Calculated properties

compound & space group & case & theory & remark & result & experimental value \\
\hline
Bi2Se3 (bismuth(III) selenide) & Pnma, no. 62 & - & LDA & - & calculated smallest direct gap 0.862 eV & Bi2Se3 (trigonal layered, R-3m): band gap 0.2 eV (optical measurement) \\
Cu3TaSe2S2 & Cmm2, no. 35 & - & r2SCAN & - & hole mass (harmonic mean over directions) 0.696 m_e; energy of mixing from Cu3TaS4 and Cu3TaSe4 in the P-43m structure -3.210 meV/atom & - \\
Si3N4 & - & (0001) film, about 7 Å thick, with P for the outermost N & HSE06@PBE & - & ionization potential 6.71 eV & - \\
hcp copper (0001) & P6_3/mmc, no. 194 & slab thickness = 16.5 Å & WC & - & calculated band gap 0.00 eV & bulk Cu (phase not stated): band gap 0 eV (a metal, no gap) \\
Fe6Sn3Si2Ge & P-6m2 & - & PBEsol & - & volume 15.0 Å³ per atom & - \\
Pt3Pd2Ni3Si4 & Pm, no. 6 & neutral palladium vacancy (12-fold site), supercell size: 24 atoms & PBE & - & density of states within about 0.4 eV of the Fermi level 0.244 states/eV per atom & - \\
InAlO3 & R3c & (11-20) surface, 10.4 Å film & PBE & - & calculated smallest direct gap 1.727 eV & - \\
L10 NiFe (110) & P4/mmm, no. 123 & slab thickness = 5.2 Å & WC & doubtful & spin polarisation near the Fermi level -57.76 % & - \\